Calculated properties

Q: What does PET-OMat-S (machine-learned potential) give for CuAl3 in P-3m1?
A: The cell volume per atom is 15.0 A^3/atom.

Task: estimate the rigid-ion Morse (force field) result for cubic barium zirconate in Pm-3m, #221 (-1% uniaxial strain along [001]).
Answer: cell volume per atom 14.7 A^3/atom
In experiments on unstrained BaZrO3 (Pm-3m), the volume is 14.73 Å³/atom (diffraction).

Task: estimate the PET-OMat-S (machine-learned potential) result for rhombohedral InGa4As2Sb3 in R3m, #160 (+0.75% uniaxial strain along [0001]) (remark: without LO-TO splitting).
Answer: ω_max(Γ) 237 cm⁻¹

Q: What does MACE-MPA-0 (machine-learned potential) give for tetragonal KSe8 in I4/mmm, #139?
A: The cell volume per atom is 36.0 A^3/atom.

Task: estimate the SCAN result for tetragonal Mg2CdZnTe4 in P-4m2, #115.
Answer: calculated band gap E_g 1.85 eV

Task: estimate the PBEsol result for HfNb2VN4 in P3m1.
Answer: N(E) within ~0.2 eV of E_F 0.249 states/eV per atom, shear modulus (VRH average) 184.4 GPa, Hill Young's modulus E_H 463.6 GPa, stiffness matrix element C11 580.3 GPa, stiffness matrix element C12 186.6 GPa and stiffness matrix element C13 169.8 GPa

Q: What does r2SCAN+SOC give for CaLiAuAl in Cmc21?
A: The cell volume per atom is 21.1 A^3/atom.

Task: estimate the PET-OMAD-S (machine-learned potential) result for monoclinic InSbSe4 in C2/m, #12.
Answer: cell volume per atom 24.1 A^3/atom

Task: estimate the r2SCAN result for tetragonal Na2LiSbS4 in P-42m, #111.
Answer: crystallographic density D_x 1.712 g/cm3, mean nearest-neighbor separation 2.492 Å, cell parameter a 6.883 Å, c-axis lattice parameter 6.200 Å and ⟨d⟩ from the Sb site to its 4 NNs 2.336 Å

Q: What does DSH give for rhombohedral cadmium cyanamide (CdCN2) in R-3m, #166?
A: The calculated band gap E_g is 4.36 eV.

Q: What does HSE06 give for trigonal Pt2CuAl3 in P-3m1, #164?
A: The B_0 is 173 GPa.

Q: What does r2SCAN give for cubic barium aluminum niobate (Ba2AlNbO6) in Fm-3m, #225 (-2.4% uniaxial strain along [111])?
A: The cell volume per atom is 12.5 A^3/atom.

Task: estimate the r2SCAN result for tetragonal CaRhNiGe2 in I-4m2, #119 (remark: without LO-TO splitting).
Answer: ω_max(Γ) 266 cm⁻¹

Task: estimate the SevenNet-0 (machine-learned potential) result for tetragonal AgZn2InS4 in I-42m, #121.
Answer: cell volume per atom 22.6 A^3/atom

Task: estimate the WC result for hexagonal BaSrGa4 in P6/mmm, #191.
Answer: calculated band gap E_g 0.00 eV

Task: estimate the BEEF-vdW result for tetragonal MgGa2GeN4 in I-42m, #121 (-1.5% uniaxial strain along [001]) (remark: without LO-TO splitting).
Answer: ω_max(Γ) 680 cm⁻¹